Simulation summary

We ran PBEsol on KTlTe2 (space group I-4, tetragonal) and found that its volume per atom is 32.9 Å^3/atom.

When MnO (space group Pbca) is calculated with r²SCAN+U, the volume per atom is 13.9 Å^3/atom. Measurements on MnO (Fm-3m) find a volume of 10.99 Å³/atom (diffraction).

We ran r2SCAN on FeCr5S8 (space group P2/m) and found that its volume per atom is 16.9 Å^3/atom.

We ran r2SCAN on UPtGa (space group P-62m, hexagonal) and found that its volume per atom is 19.9 Å^3/atom.

We ran r²SCAN+D4 on PH4Cl (space group P4/nmm, tetragonal) and found that its volume per atom is 11.4 Å^3/atom.

We ran r2SCAN on CsP2 (space group R-3m, rhombohedral) (nonmagnetic calculation) and found that its volume per atom is 33.9 Å^3/atom.

We ran r2SCAN on Ba2MnTaO6 (space group I4/mmm) and found that its volume per atom is 13.4 Å^3/atom.

We ran PBE on SrMgSi2O6 (space group C2/c, monoclinic) and found that its volume per atom is 11.9 Å^3/atom.

We ran PBE on Ni6Mn3Se4S4 (space group R3m, rhombohedral) and found that its volume per atom is 15.8 Å^3/atom.

We ran r2SCAN on MgTa2S4 (space group Pmma, orthorhombic) and found that its volume per atom is 17.9 Å^3/atom.

We ran r2SCAN on BaAl3Ge3 (space group Pm-3n, cubic) and found that its volume per atom is 25.1 Å^3/atom.

We ran PBEsol on HoAg2Si2 (space group I4/mmm) and found that its volume per atom is 17.7 Å^3/atom.

We ran r2SCAN on ZnMnTaVO6 (space group R3, rhombohedral) and found that its volume per atom is 10.8 Å^3/atom.

We ran r2SCAN on LiBa (space group Pm-3m, cubic) and found that its volume per atom is 44.2 Å^3/atom.

When RbTlBr3 (space group C2) is calculated with r²SCAN+rVV10, the volume per atom is 32.8 Å^3/atom.

When Lu3AuO (space group Pm-3m, cubic) is calculated with r2SCAN, the volume per atom is 19.0 Å^3/atom.